crystal	space group	system	theory	result	lab value
KTaO3	Cmcm	-	HSE06	calculated smallest direct gap 5.665 eV	KTaO3 (Pm-3m): smallest direct gap = 4.35 eV (single crystal, spectroscopic ellipsometry)
HfZr3O8	C222	+3% biaxial strain in the (100) plane, other dimensions held	MACE-MPA-0 (machine-learned potential)	energy relative to the unstrained cell 26.48 meV/atom; mean in-plane stress, positive in tension 9.114 GPa	-